DFT results

According to PET-OMAD-S (machine-learned potential), Ba2 Ga1 O6 Ta1 (space group P4/mmm, No. 123) has a volume per atom of 13 Å3/atom.
According to SevenNet-0 (machine-learned potential), Ba6 O2 Pb1 Sn1 (space group Fm-3m, No. 225) has a volume per atom of 34 Å3/atom.
At the PBEsol level, Ge1 Si5 Sn2 (space group Pm, No. 6) (+3% biaxial strain in the (100) plane) shows a volume per atom of 25 Å3/atom.
At the EAM (force field) level, L10 FePt (at 10 GPa) shows a volume per atom of 12 Å3/atom. Experiment gives FePt (P4/mmm) at ambient pressure a volume of 13.80 Å³/atom (diffraction).
According to PET-OMat-S (machine-learned potential), TiNiGa (space group P-62m) has a volume per atom of 14 Å3/atom. Experimentally, it has a volume of 14.08 Å³/atom (diffraction).
At the rev-vdW-DF2 level, Se3 Te5 V2 W2 (space group P3m1, No. 156) (spins alternating (0001) planes) shows a volume per atom of 23 Å3/atom.
According to PET-MAD-S 1.6 (machine-learned potential), H1 I1 K1 Li1 (space group P4mm, No. 99) has a volume per atom of 28 Å3/atom.
According to LDA, C1 O2 (space group P6₂22, No. 180) (at 6 GPa) has a volume per atom of 8 Å3/atom. Measurements on C1 O2 (Pa-3) at ambient pressure find a volume of 14.82 Å³/atom (150 K, diffraction).
At the r2SCAN level, Lu1 S1 (space group F-43m, No. 216) shows a volume per atom of 26 Å3/atom. When Lu1 S1 (Fm-3m) is measured, the volume is 18.82 Å³/atom (diffraction).
At the PBEsol level, PdPt3 (space group Pm-3m) shows a volume per atom of 15 Å3/atom.
At the LDA+U level, O2 Ti1 (space group P3₁21, No. 152) shows a volume per atom of 20 Å3/atom. As measured, O2 Ti1 (P42/mnm) has a volume of 10.40 Å³/atom (diffraction).
According to r2SCAN, W5Mo2 (space group Fmmm) has a volume per atom of 16 Å3/atom.
At the PBE level, vacancy-ordered double perovskite Cs₂SnCl₆ shows a volume per atom of 34 Å3/atom. Measurements on Cs2SnCl6 (Fm-3m) find a volume of 30.78 Å³/atom (diffraction).
At the PBEsol level, C4 Nb1 Ta3 (space group C2/m, No. 12) (+2% biaxial strain in the (001) plane) shows a volume per atom of 11 Å3/atom.
According to EAM (force field), Fe1 Ni3 (space group R-3m, No. 166) (+1% biaxial strain in the (11-20) plane) has a volume per atom of 11 Å3/atom. As measured, unstrained Fe1 Ni3 (Pm-3m) has a volume of 11.14 Å³/atom (diffraction).
At the PBEsol level, Al2Ga2P2AsSb (space group Cm) (-1.5% biaxial strain in the (100) plane) shows a volume per atom of 22 Å3/atom.